Simulation summary

PBE0 run on powellite (calcium molybdenum oxide) finished: highest Γ-point phonon frequency including LO-TO splitting = 944 1/cm
r2SCAN run on caesium silver antimony chloride double perovskite finished: lattice parameter along the a axis = 10.716 Å [experiment: a = 10.701 Å (powder X-ray diffraction)]
PBE run on α-Bi2O3 (P21/c) finished: volume = 17 A^3/atom [experiment: volume 16.51 Å³/atom (diffraction)]
RPBE run on Li2ZrF6 (P-31m) (remark: the highest polar mode's) finished: ν_TO(Γ) = 454 1/cm
r2SCAN run on rhombohedral BFO finished: E_coh = 4.57 eV per atom
RPBE run on demicheleite-(I) (bismuth sulfide iodide) (Pnma) (remark: it relaxed far from the starting structure) finished: volume = 50 A^3/atom [experiment: volume 29.62 Å³/atom (diffraction)]
rVV10 run on rock salt strontium sulphide finished: lattice parameter along the a axis = 6.050 Å [experiment: a = 6.02 Å (298 K)]
DD-RSH-CAM with spin-orbit coupling run on tetragonal AIS, based on the r2SCAN crystal structure finished: calculated smallest direct gap = 1.94 eV [experiment: band gap 1.87 eV (tetragonal chalcopyrite)]
BEEF-vdW run on indium(III) phosphide (remark: without LO-TO splitting) finished: maximum zone-center phonon frequency (no LO-TO splitting) = 283 1/cm [experiment: highest zone-centre phonon 308.2 cm⁻¹ (zincblende, 4.2 K, quoted from earlier work)]
revTPSS run on L12 FePd3 (Pm-3m) finished: formation energy per atom = -0.1 eV per atom [experiment: formation enthalpy -63.99 kJ/mol (high-temperature direct synthesis calorimetry)]
r²SCAN+rVV10 run on monazite-type strontium selenate finished: volume = 14 A^3/atom [experiment: volume 14.52 Å³/atom (diffraction)]
vdW-DF-cx run on phenakite-type dilithium molybdate finished: calculated smallest direct gap = 4.45 eV
optB88-vdW run on B20 CoSi (P213) finished: total magnetic moment per atom = 0.0 μB/atom
PBE0 run on CuHg(SeO3)2 (P21/c) finished: lattice parameter along the a axis = 7.566 Å, unit cell dimension b = 10.758 Å, c = 7.567 Å, unit-cell angle β = 95.41 deg
r2SCAN run on Cu2CoSnS4 (I-42m) (remark: with PBEsol+U's ε∞) finished: highest Γ-point phonon frequency including LO-TO splitting = 345 1/cm
r²SCAN+D3 run on PrFe4P12 (Im-3) finished: bulk modulus B_0 = 171 GPa
r²SCAN+D4 run on EuIr2Si2 (I4/mmm) finished: volume = 17 A^3/atom [experiment: volume 16.78 Å³/atom (diffraction)]
B3LYP run on zircon-type gadolinium orthovanadate finished: volume = 14 A^3/atom [experiment: volume 13.63 Å³/atom (diffraction)]
r2SCAN run on dinickel phosphide (P-62m) finished: formation energy per atom = -0.5 eV per atom [experiment: formation enthalpy -44 kcal/mol (298 K)]
r2SCAN run on chalcopyrite silver aluminum diselenide finished: formation energy per atom = -0.7 eV per atom
revPBE+D3 run on lanthanum oxide bromide (P4/nmm) finished: formation energy per atom = -3.0 eV per atom
optB86b-vdW run on cubic perovskite calcium zirconium oxide finished: lattice parameter along the a axis = 4.114 Å [experiment: a = 4.02 Å (diffraction)]
r²SCANh run on Sr2InNbO6 (P21/c) finished: volume = 13 A^3/atom [experiment: volume 13.35 Å³/atom (diffraction)]
PBEsol run on MnGa4 (Im-3m) finished: compressional wave velocity v_p = 5.49 km s⁻¹, transverse elastic wave velocity = 3.29 km s⁻¹, Debye temperature = 423 K [experiment: Debye temperature 389 K (cubic PtHg4 type, calorimetric, relaxation calorimetry)]